crystal & space group & case & functional & work function Φ [eV] & experimental value \\
\hline
CoCu3Sn4 & P-3m1, no. 164 & (10-10)-oriented surface, 7.0 Å film & PBEsol & 4.21 & - \\
hexagonal close-packed lead & - & (0001)-oriented surface, 5.8 Å film & LDA & 3.97 & Pb (phase not stated): work function = 4.25 eV (measured in UHV) \\
HfNbCN & R3m, no. 160 & (11-20)-oriented surface, 7.9 Å film & LDA & 3.75 & - \\
Co2ZrSi2 & I4/mmm, no. 139 & (100)-oriented surface, 7.4 Å film & PBEsol & 4.60 & - \\
molybdenum ditelluride & P21/m, no. 11 & free-standing 2D crystal, 1 layer & rev-vdW-DF2 & 4.48 & MoTe2 (1T' (monoclinic), P21/m): work function = 4.5 eV (film, UPS) \\
Ta2NbP3 & - & (10-10)-cut slab, about 10 Å thick ({11-20} on the underlying hexagonal axes), with Zr for the outermost Ta & LDA & 3.42 & - \\
ZrTi2N3 & I4/mmm, no. 139 & (110)-oriented surface, 8.7 Å film & PBEsol & 2.53 & - \\
NiZnAl4 & I422 & (100) surface, 9.1 Å film & r2SCAN & 4.23 & - \\
IrAl & - & (110) film, about 11 Å thick, with Pt for the outermost Al & MS2 & 5.69 & - \\
CoP & - & (100) film, about 8 Å thick & rSCAN & 5.30 & - \\
FeSi-type RuSi & P213 & (001) surface, 11.7 Å film & PBE & 4.62 & - \\
HfTaSe4 & C2/m & sheet, 1 layer & optB88-vdW & 5.00 & - \\